Computed values

## Be4Se3O (P-43m)
N12 results
remark: without LO-TO splitting
highest-frequency Γ mode without LO–TO splitting: 669 cm^-1

## Sc3CuO6 (P-1), on the lattice of Gd3CuO6
DFT-r2SCAN results
theoretical direct band gap: 1.019 eV

## ZrTi2SSe5 (Cm)
optB88-vdW results
theoretical bandgap energy: 0.0 eV

## Cd2Zn4SeS5 (P1)
DFT-HSE06 results
ΔH_f: -0.9 eV/atom

## Sc4HfCu (P4/mmm)
PET-OMat-S (machine-learned potential) results
volume per atom: 22 A^3/atom

## AuAlTe2 (R-3m)
DFT-PBEsol results
lowest optical phonon frequency at Γ (imaginary shown as negative): 46.19 cm^-1

## ZnLi3 (I4/mmm), on the lattice of ZnAl3
DFT-PBEsol results
basal-plane ρλ: 9.234 10⁻¹⁶ Ω m²
bulk resistivity × MFP, c direction: 9.089 10⁻¹⁶ Ω m²

## CoAlO3 (R-3), on the lattice of TiAlO3
PET-OMat-S (machine-learned potential) results
lowest optical phonon frequency at Γ (imaginary shown as negative): 243.6 cm^-1

## HgSnBiSb (I2_12_12_1)
DFT-PBEsol results
volume per atom: 36 A^3/atom

## CH2N4 (P1)
r2SCAN+D3(BJ) results
ΔH_f: 0.1 eV/atom
measured: formation enthalpy 236 kJ/mol (quoted from the NIST WebBook)

## Ti2MoAu (Fm-3m)
DFT-HSE06 results
theoretical bandgap energy: 0.0 eV

## TlCuHfSe3 (Cmcm)
optB88-vdW results
theoretical bandgap energy: 0.5 eV